DFT results

formula; functional; theoretical least direct gap [eV]; experiment
gallium antimonide; r2SCAN+rVV10; 0.51; band gap 0.81 eV (zinc blende, 0 K, temperature-dependent photoluminescence)